- Zr<sub>2</sub>TiSnO<sub>8</sub> in P2: HSE06 volume 11.7 Å³/atom
- Pm<sub>2</sub>GeBr<sub>2</sub> in R-3m: optB86b-vdW volume 30.4 Å³/atom
- alpha-Si<sub>3</sub>N<sub>4</sub>: at 0 K, r2SCAN largest clamped Pockels coefficient r 0.14 pm/V, clamped n³r in the best direction 1.1 pm/V, largest clamped n³r over the permittivity along the field 0.14 pm/V
- TlAgCdSe<sub>2</sub> in I-4m2: r²SCAN electronic permittivity 9.44
- ordered AgBr<sub>0.25</sub>Cl<sub>0.75</sub> in Pm-3m: HSE06 net moment 0.00 μB/atom
- Ba(OH)Br in P6<sub>3</sub>mc: r²SCAN calculated least direct gap 5.15 eV
- K<sub>2</sub>Te in Fm-3m: DD-r2SCANH with spin-orbit coupling excess of the least direct gap over the band gap by DD-r2SCANH 0.06 eV
- Ni<sub>4</sub>Sn<sub>3</sub>P<sub>9</sub> in R3: r²SCAN spin polarisation of the current, negative for the minority spin 0.0 %, lowest plasma frequency of any direction 1.48 eV, highest plasma frequency of any direction 1.83 eV, resistivity times mean free path 41.2 10⁻¹⁶ Ω m², resistivity times mean free path, along the best axis 31.4 10⁻¹⁶ Ω m², resistivity times mean free path, along the worst axis 48.9 10⁻¹⁶ Ω m²
- Y<sub>2</sub>Zr<sub>2</sub>Te<sub>5</sub> in P-3m1, wavelength: 800, thickness: 10: PBE, for the best-conducting or the mean polarisation energy of the lowest plasmon for the best-conducting or the mean polarisation 16.01 eV
- Ti<sub>2</sub>CSe in P6<sub>3</sub>/mmc: r²SCAN energy of formation -1.22 eV/atom
- Heusler ScNi<sub>2</sub>Ga: PBEsol resistivity at 300 K of a square wire 8 nm wide 24.9 μΩ cm
- BaTiN2 in P4/nmm: r2SCAN+rVV10 density 5.61 g/cm³, energy above competing phases -125 meV/atom, cohesive energy 5.78 eV/atom
- Li<sub>3</sub>S in P6<sub>3</sub>/m: r²SCAN net moment 0.00 μB/atom
- Th<sub>2</sub>AsS in R-3m: r²SCAN resistivity at 300 K of a square wire 8 nm wide in r2SCAN 34.6 μΩ cm
- Cs<sub>2</sub>ZrO<sub>3</sub> in Cmcm: r2SCAN+rVV10 static permittivity 12.3
- Fe3Pd in Fm-3m: PBE density 8.74 g/cm³, energy above competing phases 118 meV/atom, cohesive energy 4.53 eV/atom, states at Fermi level 0.91 per eV per atom
- Zr<sub>2</sub>NS<sub>2</sub>Cl in P-3m1: r2SCAN+rVV10 calculated band gap 1.32 eV
- Heusler LuNi2Sn in Fm-3m: r2SCAN+rVV10 width of the hyperbolic range of photon energy 0.00 eV, chroma C* 14, lightness L* 76, redness a* 5, yellowness b* 12, least plasma energy over polarisations 4.07 eV
- ScMgCu<sub>4</sub> in F-43m: r²SCAN width of the hyperbolic range of photon energy 0.00 eV, chroma C* 5, lightness L* 82, redness a* 4, yellowness b* 3, least plasma energy over polarisations 4.75 eV
- Cu2SO4 in Fddd: r2SCAN+D4 holes' least distance to the next band, among the states near their edge 0.00 eV, hole mass in the lightest direction 2.37 mₑ, hole mass in the heaviest direction 5.21 mₑ, holes' distance to the next band at their edge 0.31 eV
- BaAu<sub>2</sub>O<sub>4</sub> in Cmmm: HSE06 calculated band gap 2.98 eV
- PbBrCl<sub>3</sub> in C2/m: HSE06 calculated band gap 3.19 eV
- AlPO<sub>4</sub> in C222<sub>1</sub>: HSE06, on the structure from r2SCAN+rVV10 electronic permittivity in HSE06 2.20; vs measured: AlPO4 (P3221): electronic permittivity = 2.32 (in the basal plane, optical value quoted from Weber's handbook)
- CuBe<sub>2</sub>AlTe<sub>4</sub> in I-4: r²SCAN electronic permittivity 7.63